Simulation summary

Calculations on hexagonal dititanium nitride (Ti2N) (P63/mmc) with SevenNet-0 (machine-learned potential) yield a B0 of 152 GPa. Calculations on orthorhombic calcium zirconate (CaZrO3) (Cmcm) with HSE06 yield a mean atomic volume of 12.6 Å³ per atom. Measurements on CaZrO3 (Pm-3m) find a volume of 12.99 Å³/atom (diffraction). Calculations on monoclinic NaHTe (P21/m) with optB88-vdW yield an E_form of -0.40 eV atom⁻¹. With r2SCAN, we obtain for tetragonal MgCdSi2As4 (I-4) (remark: without LO-TO splitting) a maximum zone-center phonon frequency (no LO-TO splitting) of 390 cm-1. With r2SCAN, we obtain for orthorhombic Ti3In5 (Pmmm) a lowest Γ-point phonon frequency excluding acoustic modes (imaginary reported as negative) of 78.76 cm-1. With r2SCANh, we obtain for trigonal PbHgSeTe (P3m1) a mean atomic volume of 37.4 Å³ per atom. Calculations on SbAsSSe2 (C2/m) with SCAN0 (remark: doubtful: it includes the strain energy of another functional's geometry) yield a mixing energy relative to Sb2SSe2 and As2SSe2 in the R-3m structure of 16.21 meV/atom. With SOGGA, we obtain for tetragonal Mg2ScSn (P4/mmm) an electronic density of states near the Fermi level (within about 0.2 eV) of 0.371 states/eV per atom, a Fermi velocity averaged over the Fermi surface of 6.469 10⁵ m/s, a VRH shear modulus G of 46.23 GPa, a VRH Young's modulus of 111.0 GPa, an elastic stiffness c11 of 111.5 GPa and an elastic stiffness c12 of 52.18 GPa. With Stillinger-Weber (force field), we obtain for rhombohedral HgZn4Te5 (R3m) (pressurized to 2 GPa) a lowest Γ-point phonon frequency excluding acoustic modes (imaginary reported as negative) of 28.12 cm-1. With SevenNet-l3i5 (machine-learned potential), we obtain for β-Ga2O3 (C2/m) (-1% biaxial strain in the (001) plane) a strain energy per atom of 2.164 meV/atom and an average of the two in-plane principal stresses (tension taken as positive) of -3.173 GPa. Calculations on orthorhombic RuPt2NiAl4 (Cmmm) with PBEsol yield a Debye temperature (elastic) of 379.6 K. Calculations on Ag3CuIn2 (Pm) (+1.5% shear strain between [001] and [010]) with r2SCAN yield a mean nearest-neighbour (NN) spacing of 2.846 Å, a shortest center-to-vertex distance in the Ag coordination polyhedron of 2.828 Å and a largest Ag–ligand distance in the first coordination shell of 3.112 Å. Calculations on tetragonal Sc2BiO2 (I4/mmm) with r2SCAN yield a lattice constant a of 3.657 Å, a c-axis lattice parameter of 12.79 Å, a calculated density of 6.422 g cm⁻³, a mean nearest-neighbour (NN) spacing of 2.342 Å and a mean nearest-neighbour (NN) distance of scandium for a coordination number of 4 of 2.076 Å. With HSE06, we obtain for trigonal TiWSSe3 (P3m1) (remark: doubtful: it includes the strain energy of another functional's geometry) an E_form of -0.80 eV atom⁻¹. Calculations on tetragonal SnGeP2 (I-42d) with MS0 yield an E_form of 0.23 eV atom⁻¹. Calculations on rhombohedral MgZnPt2O6 (R3) with HSE06 yield a calculated electronic band gap of 2.66 eV.